- RbVP2O8 (C2/m): PBEsol (remark: doubtful) electron effective mass 1.30 m0
- Nb2CoIrSi2 (No. 115): r2SCAN formation enthalpy -0.72 eV/atom
- Sb4TeSe3I4 (No. 156): PET-OMAD-S+D3(BJ) (machine-learned potential) elastic stiffness coefficient c44 16.16 GPa, νH 0.290
- GdRhP (No. 109): HSE12s calculated VBM–CBM gap 0.00 eV
- WTi2Si2C5 (No. 160), pressure: 10 GPa: PET-OMAD-S (machine-learned potential) atomic volume 11.3 Å³/atom
- MoPt5Cu4 (No. 123): HSE06 formation enthalpy -0.24 eV/atom
- RhBO3 (No. 167): DD-r²SCANH calculated minimum vertical band gap 2.919 eV
- Ni9ZnAs2 (P4/mmm): r2SCAN DOS within ~0.4 eV of EF 0.798 states/eV per atom, shear modulus (VRH average) 81.40 GPa, Young's modulus (Voigt–Reuss–Hill average) 215.4 GPa, elastic stiffness coefficient c11 284.8 GPa, elastic stiffness coefficient c12 162.8 GPa, elastic stiffness coefficient c13 165.0 GPa
- Fe3Ir2PdNi6 (No. 25), (001) biaxial strain, ε = -1.2%: HSE06 calculated VBM–CBM gap 0.00 eV
- In5As2P2Sb (P1), P1 order with 56% unlike pairs: PBEsol formation enthalpy -0.17 eV/atom
- Ni4N3 (I4/mmm), on the lattice of Mn4N3: PBEsol average nearest-neighbour interatomic distance 1.966 angstrom, d_avg (Ni site to first-shell neighbours) 1.985 angstrom
- Zr3GaN (No. 63): PET-OMAD-S (machine-learned potential) formation enthalpy -1.18 eV/atom
- CdPb4Se3Te2 (No. 8): PBEsol Debye temperature from elastic constants 180.2 K, harmonic average of the effective mass of holes over crystal directions 0.164 m0
- TaMoCo5Cu (No. 123): MACE-MPA-0 (machine-learned potential) (remark: without LO-TO splitting) highest-frequency Γ mode without LO–TO splitting 240 1/cm
- alpha-PbO2-type SnO2 (Pbcn): DSH calculated VBM–CBM gap 4.01 eV [experiment: SnO2 (Pbcn): band gap 3.74 eV (film, optical transmission)]
- TaNi2Zn3 (No. 123): HISS DOS within ~0.2 eV of EF 0.336 states/eV per atom